Simulation summary

formula & symmetry & system & method & remark & result & measured \\
\hline
ordered ZrIn$_{0.5}$Al$_{0.5}$ & No. 123 & - & HSE06 hybrid DFT & - & density of electronic states g(E) within roughly 0.2 eV on either side of the Fermi level 0.509 states/eV per atom; ⟨v$_{F}$⟩ 5.190 10⁵ m/s; polycrystalline shear modulus in the Voigt-Reuss-Hill approximation 58.38 GPa; Hill Young's modulus E$_{H}$ 147.3 GPa; elastic constant C$_{11}$ 182.2 GPa; elastic constant C$_{12}$ 67.87 GPa & - \\
ordered Mg$_{0.6}$Zn$_{0.4}$O & No. 71 & - & SCAN+rVV10 & - & V/N 9.3 Å³/atom & - \\
K$_{2}$PdPt$_{2}$Te$_{4}$ & No. 69 & - & sX-LDA & - & calculated electronic band gap 0.80 eV & - \\
aluminum oxide & No. 194 & - & PET-MAD-S 1.6 (machine-learned potential) & - & V/N 9.1 Å³/atom & Al2O3 (R-3c): volume 8.48 Å³/atom (diffraction) \\
chalcopyrite copper gallium selenide & - & -0.5% biaxial strain in the (100) plane & GGA-PBEsol & without LO-TO splitting & highest Γ-point phonon frequency 245 1/cm & unstrained CuGaSe2 (chalcopyrite, I-42d): highest zone-centre phonon 273 cm⁻¹ (single crystal, E mode, Raman) \\
alpha-zinc pyrovanadate & No. 15 & -1% uniaxial strain along [001] & r²SCAN+rVV10 & - & total energy per atom referenced to zero strain 0.452 meV per atom; uniaxial normal stress (compression negative) -1.084 GPa & - \\
Ti3SSe5 & P3m1 & - & r²SCAN+D3(BJ) & - & density of electronic states g(E) within roughly 0.2 eV on either side of the Fermi level 0.231 states/eV per atom & - \\
InAlAsSb & P-4m2 & - & M08-HX & - & calculated minimum vertical band gap 2.925 eV & - \\
Be$_{2}$Zn$_{3}$SSe$_{4}$ & No. 160 & at 6 GPa & SevenNet-0 (machine-learned potential) & - & V/N 18.9 Å³/atom & - \\
ordered Sc$_{0.75}$In$_{0.25}$N & No. 221 & - & HSE06 hybrid DFT & - & calculated minimum vertical band gap 1.793 eV & - \\
La$_{2}$AsTe & No. 123 & on the lattice of La2AsSe & r2SCAN meta-GGA & - & average distance from each atom to its closest neighbor 3.071 Å; mean Te-site bond distance (CN = 6) 3.072 Å & - \\
Zr$_{2}$NbN$_{3}$ & No. 71 & - & r2SCAN meta-GGA & - & a-axis lattice constant 3.198 Å; unit-cell edge length b 4.519 Å; lattice parameter c 9.639 Å; calculated density 7.567 g cm⁻³; average distance from each atom to its closest neighbor 2.248 Å & - \\